First-principles data

Ti3Rh2Pt2 (C2/m), (001) surface, 12.6 Å film by HSE -> work function φ 4.39 eV
Fe<sub>6</sub>IrGa (R-3m, rhombohedral), neutral Ir-site vacancy, 32-atom supercell, elemental reference states by r²SCAN -> formation energy E<sub>f</sub> 2.55 eV
ZnPVO<sub>5</sub> (C2/c, monoclinic) by r2SCAN+D3(BJ) -> maximum local spin moment 1.608 Bohr magnetons
ordered Ta<sub>0.75</sub>Nb<sub>0.25</sub>N (Imm2, orthorhombic), (100) face, 5.9-Å-thick slab by r²SCAN (remark: doubtful: it includes the strain energy of another functional's geometry) -> surface formation energy 3.33 J/m2
monoclinic Ga<sub>2</sub>O<sub>3</sub>, As incorporated on the Ga sublattice (4-fold site), 1 out of 12 by GGA-PBEsol -> calculated widest band gap in the vicinity of the Fermi level 1.599 eV, calculated E<sub>LUMO</sub> − E<sub>HOMO</sub> 1.599 eV; vs observed: undoped Ga2O3 (beta, monoclinic, C2/m): band gap 4.6 eV (powder, 300 K, diffuse reflectance)
CoAgAl<sub>2</sub> (I-4m2, tetragonal), Cu incorporated on the Co sublattice, 1 out of 9 by DFT-LDA (remark: doubtful: it includes the strain energy of another functional's geometry) -> substitution energy 0.32 eV
In<sub>3</sub>Te (P4/mmm, tetragonal) by r²SCAN -> lattice parameter a 4.013 Å, c-axis lattice parameter 7.146 Å, calculated density 6.811 g/cm³, mean nearest-neighbour distance 3.341 Å, shortest nearest-neighbor distance 3.328 Å
HfTiNbPd (P4mm) by PET-MAD-S 1.6 (machine-learned potential) -> incompressibility 131 GPa
TiPt<sub>2</sub>S<sub>3</sub>Se<sub>3</sub> (Cm, monoclinic), neutral S-site vacancy (site 1 of 3), 27-atom supercell, elemental reference states by rVV10 -> formation energy E<sub>f</sub> 1.54 eV
Nb<sub>3</sub>MoN<sub>4</sub> (P-6m2, hexagonal), C incorporated on the N sublattice (next to 6 Nb), 1 out of 16 by MACE-MPA-0 (machine-learned potential) -> substitution energy 1.03 eV
SrNi<sub>4</sub>Ga<sub>2</sub> (I4/mcm, tetragonal), (101) face, 5.2-Å-thick slab by r²SCAN -> N(E) within ~0.2 eV of E<sub>F</sub> 0.785 states/eV per atom
TiCuAl4 (I4/mmm) by MACE-MPA-0 (machine-learned potential) -> E<sub>f</sub> -0.05 eV atom⁻¹
Ba<sub>3</sub>TaSn<sub>2</sub>O<sub>9</sub> (P4/mmm, tetragonal), F incorporated on the O sublattice (site 4 of 4), 1 out of 18 by GGA-PBEsol -> N(E) within ~0.4 eV of E<sub>F</sub> 0.123 states/eV per atom
ordered In<sub>0.625</sub>Ga<sub>0.125</sub>Al<sub>0.25</sub>As (Pm, monoclinic), neutral In-site vacancy (site 3 of 5), supercell size: 32 atoms by r²SCAN (remark: doubtful: the moment doesn't fit the electron count, so bands are partly filled on this k-mesh) -> calculated E<sub>LUMO</sub> − E<sub>HOMO</sub> 0.000 eV, calculated widest band gap in the vicinity of the Fermi level 0.206 eV
ZnBF<sub>5</sub> (C2/c, monoclinic), Au incorporated on the Zn sublattice, 1 out of 4 by HSE -> lattice parameter a 7.361 Å, unit-cell parameter b 8.333 Å, c-axis lattice parameter 7.229 Å, mean distance between the dopant and its 2 nearest neighbours 1.993 Å, volume change per atom 6.202 %
BaPdO3 (C2/m), (110) surface, 9.7 Å film by r2SCAN+SOC -> electron affinity 2.25 eV
CrCuAl<sub>2</sub> (P4/mmm, tetragonal), Fe incorporated on the Cr sublattice, 1 out of 8 by HSE -> N(E) within ~0.4 eV of E<sub>F</sub> 0.276 states/eV per atom, spin polarization near E<sub>F</sub> -1.91 %, total spin magnetic moment of the cell 26.86 Bohr magnetons, maximum local spin moment 3.567 Bohr magnetons
hexagonal MgB<sub>2</sub>, Zr incorporated on the Mg sublattice, x_Zr = 4.17% by DFT-LDA -> N(E) within ~0.4 eV of E<sub>F</sub> 0.214 states/eV per atom
NiFe (P2/m, monoclinic) by r²SCAN -> N(E) within ~0.4 eV of E<sub>F</sub> 0.757 states/eV per atom, spin polarization near E<sub>F</sub> -62.33 %, maximum local spin moment 2.967 Bohr magnetons; vs observed: Fe0.5Ni0.5 (alloy, Fm-3m): ordered moment 2.6 μB (for Fe, neutron diffraction and magnetometry)
Sc2HfSiO7 (Cm), neutral O vacancy (site 2 of 5), 44-atom cell, from the pure elements by HSE -> formation energy E<sub>f</sub> 6.64 eV
CdHg3SeTe3 (Amm2), neutral Se interstitial, 32-atom cell by r²SCAN -> maximum atomic displacement in the host lattice 1.027 Å
Sr<sub>2</sub>RhNi<sub>3</sub>Sb<sub>4</sub> (P-4m2, tetragonal), neutral Ni-site vacancy (4-fold site), 30-atom supercell, elemental reference states by HSE (remark: doubtful: it includes the strain energy of another functional's geometry) -> formation energy E<sub>f</sub> 0.48 eV
RhPt<sub>3</sub>Sb<sub>8</sub> (R-3, rhombohedral) by GGA-PBEsol -> lowest Γ-point phonon frequency excluding acoustic modes (imaginary reported as negative) 71.42 cm^-1
FrLi<sub>2</sub>P (Pmmn, orthorhombic) by mBEEF (remark: doubtful) -> hole conductivity effective mass (directional harmonic mean) 0.586 m0
gamma-Nb<sub>4</sub>N<sub>3</sub> (I4/mmm, tetragonal), W incorporated on the Nb sublattice (5-fold site), 1 out of 20 by HSE -> N(E) within ~0.4 eV of E<sub>F</sub> 0.304 states/eV per atom
Ba7PbSi4O16 (Pm) by MACE-MPA-0 (machine-learned potential) -> volume per atom 16.5 Å³/atom
SrRuAlO<sub>6</sub> (P312, trigonal) by r²SCAN -> volume per atom 13.0 Å³/atom
MoRh2Zn (P4/mmm), (110) surface, 7.9 Å film by r²SCAN -> N(E) within ~0.2 eV of E<sub>F</sub> 0.719 states/eV per atom
wurtzite GaP (P63mc), B substituting for Ga, 1 in 18 by BLYP (remark: doubtful: it includes the strain energy of another functional's geometry) -> substitution energy 1.10 eV
Sn<sub>3</sub>Si<sub>11</sub> (I-4m2, tetragonal), neutral antisite Si on the Sn sublattice (site 1 of 2), supercell size: 28 atoms by HSE -> calculated widest band gap in the vicinity of the Fermi level 0.780 eV, calculated E<sub>LUMO</sub> − E<sub>HOMO</sub> 0.780 eV
MgSc<sub>2</sub>Fe (P4/mmm, tetragonal), (110) face, 6.6-Å-thick slab by HSE -> calculated bandgap energy 0.00 eV
EuFe4P12 (Im-3) by GGA-PBEsol -> lattice parameter a 7.717 Å; vs observed: a = 7.806 Å (X-ray diffraction)